Calculated properties

formula & space group & case & measured & method & remark & result \\
\hline
α-BiF3 & - & - & - & LDA & - & average electron effective mass 0.50 mₑ \\
NbSe2 & - & sheet, -1.5% biaxial strain in its plane & - & LDA & - & electronic DOS in a window of about ±0.2 eV centered on the Fermi energy 0.895 states/eV per atom; energy difference ΔE with respect to the unstrained lattice 6.087 meV/atom; average in-plane stress (tensile positive) -1.963 N/m \\
trigonal Sc2S2Se & P-3m1, #164 & - & - & LAK & - & direction-averaged hole mass m_h (harmonic mean) 1.153 mₑ \\
HfBr2 & - & sheet & - & GLLB-SC & - & average electron effective mass 0.45 mₑ \\
MoSn3S8 & R-3m & - & - & PET-MAD-S 1.6 (machine-learned potential) & - & average volume per atom 23.6 Å³ per atom \\
Na2Si2O5 & P4/mmm & - & Na2Si2O5 (P21/c): volume 13.64 Å³/atom (diffraction) & r²SCAN & - & average volume per atom 9.6 Å³ per atom \\
trigonal W2Mo2S5Se3 & P3m1, #156 & - & - & GFN1-xTB (tight binding) & doubtful: it relaxed to a cell whose proportions differ from the given one's by over 8% & computed E_g^dir 0.273 eV \\
B2 MgLa & Pm-3m, #221 & - & volume 31.05 Å³/atom (diffraction) & GGA-PBEsol & - & average volume per atom 29.8 Å³ per atom \\
monoclinic Nb3SnS6Se2 & Pm, #6 & - & - & optB88-vdW & - & formation energy per atom -0.89 eV/atom \\
rhombohedral CdSnNAs & R3m, #160 & - & - & LAK & - & electronic DOS in a window of about ±0.2 eV centered on the Fermi energy 0.402 states/eV per atom; Fermi velocity averaged over the Fermi surface 4.176 10⁵ m/s \\
Ag2TaSbO6 & R-3 & +3.6% shear strain between [1-100] and [0001] & - & GGA-PBEsol & - & computed E_g^dir 1.382 eV \\
WReTe4 & - & sheet & - & GGA-PBE & - & electronic DOS in a window of about ±0.2 eV centered on the Fermi energy 0.335 states/eV per atom \\
tetragonal NbZrSi2O8 & I-4m2, #119 & +2.4% uniaxial strain along [001] & - & GGA-PBEsol & - & average volume per atom 10.8 Å³ per atom \\
CuTe & - & sheet & - & LDA & - & work function φ 4.67 eV \\
Cu & Fm-3m & - & shear modulus 48 GPa (polycrystal, 293 K), Young's modulus 123 GPa (fcc), C11 168.4 GPa (fcc), C12 119.9 GPa (single crystal, 298 K), C44 75 GPa (cubic, single crystal, 298 K), Poisson's ratio 0.343 (A1 (fcc)) & SevenNet-0 (machine-learned potential) & - & VRH shear modulus G 37.85 GPa; VRH-averaged elastic modulus E 104.4 GPa; elastic tensor component C11 175.8 GPa; elastic tensor component C12 126.6 GPa; elastic tensor component C44 50.50 GPa; VRH Poisson's ratio 0.378 \\
tetragonal Cu2ZnSnS4 & I-42m, #121 & - & Cu2ZnSnS4 (I-4): formation enthalpy -467.6 kJ/mol & PET-OMAD-S (machine-learned potential) & - & formation energy per atom -0.49 eV/atom \\
hexagonal Mg5In & P-62m, #189 & +0.8% biaxial strain in the (0001) plane & - & GGA-PBE & - & perpendicular strain ε_⊥ along the (0001) normal -0.728 % \\
monoclinic LuGaAl2O6 & Cm, #8 & - & - & MACE-MPA-0 (machine-learned potential) & - & average volume per atom 11.4 Å³ per atom \\
orthorhombic perovskite YGaO3 & - & - & - & GGA-PBEsol & - & formation energy per atom -2.85 eV/atom \\
Ge3Si3N8 & R3 & on the lattice of Hf3Si3N8 & - & GGA-PBE & doubtful & average high-frequency dielectric constant 7.633; directionally averaged long-wavelength refractive index 2.763 \\
NiAs-type MoN & - & - & MoN (P63mc): volume 10.01 Å³/atom (diffraction) & GGA-PBEsol & - & average volume per atom 9.8 Å³ per atom \\
hexagonal NbWS2Se2 & P-6m2, #187 & - & - & optB88-vdW & - & electronic DOS in a window of about ±0.2 eV centered on the Fermi energy 0.503 states/eV per atom \\
Ga4Te2SeS & - & sheet & - & GGA-PBEsol & doubtful & CBM depth below vacuum 4.02 eV \\
cubic NiCo3 & Pm-3m, #221 & - & - & GGA-PBEsol & - & computed bandgap 0.00 eV \\
monoclinic ZrPtS4 & P2/m, #10 & +0.75% biaxial strain in the (100) plane & - & r2SCAN+D3(BJ) & - & direction-averaged hole mass m_h (harmonic mean) 0.655 mₑ; energy difference ΔE with respect to the unstrained lattice 0.996 meV/atom; average in-plane normal stress (+ tensile, − compressive) 1.095 GPa \\
rhombohedral AlInO3 & R3c, #161 & +0.8% biaxial strain in the (0001) plane & - & GGA-PBEsol & - & a 5.192 angstrom; c-axis length 13.26 angstrom; theoretical density 6.110 g/cm³; average nearest-neighbor distance 1.944 angstrom; shortest bond length from In to its first coordination sphere 2.114 angstrom; maximum distance from In to its first-shell neighbors 2.292 angstrom \\
hexagonal VN & P63mc, #186 & at 9 GPa & - & LDA & - & DOS at the Fermi level 0.407 states/eV per atom; Fermi velocity averaged over the Fermi surface 2.369 10⁵ m/s \\
half-Heusler TiPtGe & - & - & - & GGA-PBEsol & - & computed bandgap 0.88 eV \\
tetragonal PtNi2 & I4/mmm, #139 & - & - & LDA & - & electronic DOS in a window of about ±0.2 eV centered on the Fermi energy 1.713 states/eV per atom; Fermi velocity averaged over the Fermi surface 2.705 10⁵ m/s; spin polarization near the Fermi level -67.02 %; highest spin magnetic moment among all atomic sites 0.703 μB \\
cubic BAs & F-43m & -2.4% biaxial strain in the (001) plane & unstrained BAs (F-43m): volume 13.63 Å³/atom (diffraction) & GGA-PBE & - & average volume per atom 13.5 Å³ per atom \\
rhombohedral Sn2S3O12 & R-3, #148 & -3% biaxial strain in the (0001) plane, other dimensions held & - & rev-vdW-DF2 & - & energy difference ΔE with respect to the unstrained lattice 8.411 meV/atom; average in-plane normal stress (+ tensile, − compressive) -2.814 GPa \\
orthorhombic MoCoNiSi6 & Imm2, #44 & - & - & r²SCAN & doubtful: it includes the strain energy of another functional's geometry & formation energy per atom -0.21 eV/atom \\